First-principles data

| Formula | Symmetry | System | Theory | Remark | Result | experimental value |
|---|---|---|---|---|---|---|
| BaNb4O6 | P4/mmm | - | r²SCAN | - | bulk modulus 203 GPa | - |
| Ca3Na5Pd | #189 | - | r²SCAN | - | mean ε2 of the transitions between bands from 800 to 2500 nm 22.2; mean absorption of a small sphere in water from 700 to 1350 nm 3.3 μm² per μm³; mean absorption of a small sphere in water from 400 to 700 nm 97.6 μm² per μm³ | - |
| Ba4GaSb9Sr7 | #45 | - | HSE06 | - | calculated least direct gap 1.37 eV | - |
| BeCu | #166 | - | PBEsol | - | density 6.31 g/cm³; energy above competing phases 49 meV/atom; states at Fermi level 0.31 per eV per atom | - |
| IrTe2 | P2/m | - | r²SCAN, for the best-conducting or the mean polarisation | above a zero of ε1 at 0.32 eV that is too damped to count | energy of the lowest plasmon for the best-conducting or the mean polarisation 20.01 eV | - |
| Pb2SeS | R-3m | temperature: 300 | derived from AMSET without the carriers' screening of phonons (r²SCAN's bands fitted to HSE06's, with spin-orbit coupling), and from the phonons' Boltzmann equation (r²SCAN+rVV10) | - | peak figure of merit with holes at 600 K for the lattice scaled from 300 K 0.56 | - |
| (010)-oriented F6MgMnNa2 surface | #14 | - | r²SCAN+U | - | surface energy 0.70 J/m2 | - |
| Ge3SeS2 | P3m1 | - | r²SCAN | - | volume 22.3 Å³/atom | - |
| WMo2Tc3Al | P4/mmm | spin-orbit: if heavy | the bands' velocities (r²SCAN, with PBEsol's spin-orbit correction) | - | plasma energy in r2SCAN, with any correction for spin-orbit coupling 3.87 eV | - |
| MgNb2O4 | P63/mmc | - | r²SCAN | - | net moment 0.00 μB/atom | - |
| Al6Ni5O14 | #12 | - | HSE06 | - | calculated band gap 4.92 eV | - |
| Rb2SnTe3 | P-1 | - | HSE06 | - | calculated band gap 1.93 eV | - |
| CoMn3N4 | C2/m | - | r²SCAN | - | shear modulus 132 GPa; Young's modulus 335 GPa | - |
| Ag2BaGeS4 | #121 | - | HSE06 | - | volume 23.9 Å³/atom | volume = 23.36 Å³/atom (diffraction) |
| Rh3In3Ge4 | Im-3m | (100) surface | r²SCAN | - | work function 4.14 eV | - |
| GeO3Sn | #148 | - | HSE06 | - | calculated least direct gap 4.14 eV; density 4.90 g/cm³; energy above competing phases -27 meV/atom | - |
| In2Ga3O7 | P21/m | - | r²SCAN | - | volume 11.9 Å³/atom | - |
| Cu2Ge2Te3 | #166 | - | r²SCAN | - | net moment 0.00 μB/atom | - |
| (110)-oriented pyrite-type RhTe2 surface | - | - | r²SCAN+rVV10 | - | work function 4.86 eV | - |
| Mo4O8Si | #216 | - | r²SCANh | - | net moment 0.00 μB/atom | - |
| LiMo2Se6V | #193 | - | r²SCAN | - | density 5.89 g/cm³; energy above competing phases 46 meV/atom; cohesive energy 4.14 eV/atom | - |
| ZnMoO4 | P-1 | - | r²SCAN | - | energy of formation -1.98 eV/atom | formation enthalpy = -1139.7 kJ/mol |
| As10In13K3 | #160 | - | r²SCAN+rVV10 | - | energy of formation -0.33 eV/atom | - |
| Ca4IrLa | #87 | - | r²SCAN | - | ratio of the second-greatest to the greatest of the three principal plasma energies 0.85; share of sunlight that a flat surface absorbs 39 %; transmittance of daylight through a film 10 nm thick 45 %; plasmonic quality −ε1/ε2 at 633 nm 0.52; reflectance at 633 nm 62 %; contrast of the reflectance between polarisations at 633 nm 22 points | - |